First-principles data

rhombohedral aluminum carbide, (10-11) surface, film 14.4 angstroms in thickness by DFT (PBE) -> ionization potential 4.28 eV
scheelite-type PbWO4 in I41/a, (001) surface, 11.9 Å film by PBE0@PBE -> ionization potential 8.27 eV
ordered InP0.5As0.5 in Pmn21, (100) surface, film 8.6 angstroms in thickness by DFT (PBE) -> ionization potential 5.07 eV
Al3 As2 P1 in P3m1, (11-20) surface, film 9.9 angstroms in thickness by vdW-DF-cx -> ionization potential 5.35 eV
Al1 Ga1 N1 P1 in R3m, (11-20) surface, film 7.1 angstroms in thickness by DFT (PBEsol) -> ionization potential 5.43 eV
LuGaO3 in C2/m, (001) surface, 17.9 Å film by HSE06 hybrid DFT -> ionization potential 7.36 eV
tetragonal zirconium dioxide, (100) surface, film 3.6 angstroms in thickness by HSE06 hybrid DFT -> ionization potential 7.13 eV
B1 lithium bromide, (001) surface, film 16.5 angstroms in thickness by DFT (PBEsol) -> ionization potential 6.56 eV
ytterbium telluride in Fm-3m, (001) surface, film 6.2 angstroms in thickness by r2SCAN+D4 (remark: 4f levels left out) -> ionization potential 5.19 eV
ordered Hf0.5Ti0.5O2 in P2/c, (001) surface, film 10.1 angstroms in thickness by DFT (PBEsol) -> ionization potential 6.09 eV
Al3 B1 P4 in Cm, (010) surface, film 5.6 angstroms in thickness by DFT (PBE) -> ionization potential 5.52 eV
Ca1 Ge2 Mg1 Si2 in R3m, (11-20) surface, film 7.7 angstroms in thickness by DFT (PBEsol) -> ionization potential 3.99 eV
YSc3InN5 in I4mm, (110) surface, 6.9 Å film by DFT (PBEsol) -> ionization potential 3.58 eV
bismuth indium selenide (BiInSe3) in C2/m, two-dimensional (2D) nanosheet, N = 2 layers by optB88-vdW -> ionization potential 5.91 eV
As1 Co2 Sb1 Se2 in P21, (001) surface, film 11.6 angstroms in thickness by DFT (PBEsol) -> ionization potential 4.80 eV
tantala in C2/m, (001) surface, film 3.4 angstroms in thickness by DFT (PBEsol) -> ionization potential 4.96 eV
Sb2Se3 in Pnma, sheet, 1 layer by PBE0@PBE -> ionization potential 5.83 eV [lab value: Sb2Se3 (orthorhombic, Pbnm setting, Pnma): ionisation energy 5.13 eV ((100) face, XPS valence band edge and secondary electron cut-off)]
ordered Hg0.5Zn0.5S in P3m1, (11-20) surface, film 5.9 angstroms in thickness by HSE06@PBE -> ionization potential 6.65 eV
2H-WSSe, two-dimensional (2D) nanosheet, 1L nanosheet by HSE06 hybrid DFT (remark: doubtful) -> ionization potential 5.41 eV
cadmium metastannate in Pnma, (001) surface, film 11.1 angstroms in thickness by DFT (PBE) -> ionization potential 6.61 eV
SrCd2As2 in P-3m1, (10-11) surface, 10.2 Å film by DFT (PBEsol) -> ionization potential 3.88 eV
paralaurionite (HPbOCl), two-dimensional (2D) nanosheet, N = 2 layers by DFT-LDA -> ionization potential 6.20 eV
zircon-type lanthanum vanadate, (110) surface, film 10.5 angstroms in thickness by r2SCAN+rVV10 -> ionization potential 7.42 eV
sodium cadmium tin sulfide (Na2CdSnS4) in I-42m, (001) surface, film 6.6 angstroms in thickness by HSE06@PBE -> ionization potential 7.11 eV